Q: What does r2SCAN meta-GGA give for AgPtAu (space group C2/c)?
A: The density of states within about 0.4 eV of the Fermi level is 0.421 states/eV per atom and the energy of mixing from Ag2Au and Pt2Au in the C2/c structure is -17.25 meV/atom.

Q: What does SevenNet-l3i5 (machine-learned potential) give for the point defect Tiᵢ⁰ in Ba₂TiTaO₆ (space group No. 123) (30-atom cell, from the pure elements)?
A: The formation energy is 5.11 eV.

Q: What does r2SCAN+D3(BJ) give for the point defect Cl_S (next to 3 Mo) in TiMoS₄ (space group No. 187) (1 in 16)?
A: The density of states within about 0.4 eV of the Fermi level is 0.232 states/eV per atom.

Task: estimate the PET-OMat-S (machine-learned potential) result for the point defect V_N⁰ (next to 1 Ga, 1 In and 4 Sc) in Sc₂InGaN₄ (space group No. 65) (32-atom cell, from the pure elements).
Answer: formation energy 2.32 eV

Task: estimate the GGA-PBE result for TaRu₂Al (space group No. 123) (remark: without LO-TO splitting).
Answer: highest zone-center phonon frequency 352 cm-1

Q: What does GGA-PBEsol give for MnFeNi₂ (space group No. 119) (remark: not the ground state)?
A: The spin polarisation near the Fermi level is -23.23 % and the largest spin moment on one atom is 3.036 μB.

Task: estimate the r2SCAN meta-GGA result for the point defect V_N⁰ in spinel Sn₃N₄ (28-atom cell) (remark: doubtful).
Answer: net spin moment of the cell 0.480 μB and largest spin moment on one atom 0.065 μB

Task: estimate the CHGNet 0.3.0 (machine-learned potential) result for Ni.
Answer: volume 10.8 Å³/atom
When it is measured, the volume is 10.94 Å³/atom (diffraction).

Task: estimate the DFT-LDA result for the (100) GaAlAs₂ surface (space group No. 31) (4.1 Å film).
Answer: ionization energy 5.73 eV

Task: estimate the DFT-LDA result for Rb₂KB₂Ta₃O₁₂ (space group No. 38).
Answer: theoretical band gap 2.64 eV

Q: What does LAK give for NbN (space group No. 109)?
A: The theoretical widest gap near the Fermi level is 0.648 eV and the theoretical gap between filled and empty levels is 0.648 eV.
In experiments on NbN (δ, cubic, Fm-3m), the band gap is 0 eV (a metal, no gap).

Task: estimate the MACE-MPA-0 (machine-learned potential) result for the point defect P_Te in wurtzite MgTe (space group No. 186) (1 in 18).
Answer: substitution energy 0.76 eV

Q: What does PET-MAD-S 1.6 (machine-learned potential) give for InTe (space group No. 225)?
A: The longitudinal speed of sound in a polycrystal is 3.010 km/s, the transverse speed of sound in a polycrystal is 1.494 km/s and the elastic Debye temperature is 160.2 K.
When InTe (I4/mcm) is measured, the Debye temperature is 169 K (single crystal, calorimetric, T^3 term of the specific heat).

Task: estimate the PET-MAD-S 1.6+D3(BJ) (machine-learned potential) result for Cd2SeS (space group Pmn21).
Answer: formation energy -0.79 eV/atom

Task: estimate the SevenNet-l3i5 (machine-learned potential) result for Ru₂Ni₂SnGeSi₂ (space group No. 6) (remark: doubtful: it relaxed to a cell whose proportions differ from the given one's by over 8%).
Answer: shear modulus (Hill average) 45.96 GPa, Young's modulus (Hill average) 125.9 GPa, highest zone-centre vibration of the computed cell 392.3 cm⁻¹ and energy of mixing from RuNiGeSi and RuNiSnSi in the Pm structure 67.15 meV/atom

Q: What does GGA-PBE give for the (110) surface of CoNi4Al5 (space group P4/m) (13.7 Å film)?
A: The net magnetic moment is 0.02 μB/atom.

Task: estimate the r2SCAN meta-GGA result for rock-salt TaC (space group No. 225).
Answer: density of states within about 0.2 eV of the Fermi level 0.299 states/eV per atom and mean Fermi velocity 9.989 10⁵ m/s

Q: What does r2SCAN meta-GGA give for Al₃GaP₄ (space group No. 6)?
A: The bulk modulus is 90 GPa.

Task: estimate the HSE06@PBE result for the (10-10) surface of 2H-AuAlO2 (space group P63/mmc) (5.1 Å film).
Answer: ionization energy 5.28 eV

Task: estimate the GGA-PBE result for the point defect V_In⁰ (site 4 of 5) in In₅AlP₂As₄ (space group No. 6) (24-atom cell, from the pure elements) (remark: doubtful).
Answer: formation energy 3.28 eV

Task: estimate the DFT-LDA result for the (110) PdNi₃ surface (space group No. 47) (4.1 Å film).
Answer: density of states within about 0.2 eV of the Fermi level 2.040 states/eV per atom, spin polarisation near the Fermi level -78.77 % and largest spin moment on one atom 0.738 μB

Q: What does r2SCAN+D4 give for In₂Ga₃AlSb₅As (space group No. 8) (remark: doubtful: it includes the strain energy of another functional's geometry)?
A: The formation energy is -0.21 eV/atom.

Q: What does GGA-PBEsol give for the (110) CsCl-type MgSc surface (12.6 Å film)?
A: The work function is 3.84 eV.

Task: estimate the DFT-LDA result for a freestanding sheet of NbS₂ (space group No. 164) (3 layers).
Answer: density of states within about 0.2 eV of the Fermi level 0.558 states/eV per atom

Task: estimate the HSE06 hybrid DFT result for the (110) zinc-blende CdSe surface (space group No. 216) (8.6 Å film).
Answer: theoretical band gap 2.32 eV
When bulk CdSe (sphalerite, F-43m) is measured, the band gap is 1.7 eV (300 K, direct).

Task: estimate the PBE+D4 result for a freestanding sheet of Ga₂TeSe (space group No. 164) (2 layers).
Answer: theoretical band gap 1.05 eV
Measurements on GaTe0.5Se0.5 (alloy, monoclinic, C2/m) find a band gap of 1.8 eV (nanostructure, photoluminescence).

Task: estimate the DFT-LDA result for Ge4Se3S (space group R3m) (remark: doubtful: it includes the strain energy of another functional's geometry).
Answer: formation energy -0.25 eV/atom

Q: What does DFT-LDA give for the (010) BAlN₂ surface (space group No. 31) (15.1 Å film) (remark: doubtful: the gap is so narrow that the bands may be crossed or inverted)?
A: The theoretical smallest direct gap is 0.278 eV.

Task: estimate the r2SCAN meta-GGA result for the point defect Bi_Sn (site 4 of 4) in Sn₄GeSeTe₄ (space group No. 8) (1 in 12) (remark: doubtful: the k-points may have missed a band edge, or a crossing of bands).
Answer: theoretical widest gap near the Fermi level 0.455 eV

Q: What does GGA-PBE give for Cs₂Sn₄Cl₅Br₅ (space group No. 8)?
A: The volume is 35.9 Å³/atom.

Task: estimate the GGA-PBEsol result for spinel ZnIn₂O₄ (space group No. 227).
Answer: longitudinal speed of sound in a polycrystal 5.864 km/s, transverse speed of sound in a polycrystal 2.994 km/s and elastic Debye temperature 427.7 K

Task: estimate the DFT-LDA result for 3R-MoSe2 (space group R3m).
Answer: hole mass (harmonic mean over directions) 0.876 m_e
Measurements on MoSe2 (phase not stated) find a hole mass of 0.75 m_e (monolayer, spin-resolved, heavier of two spin-split valence bands).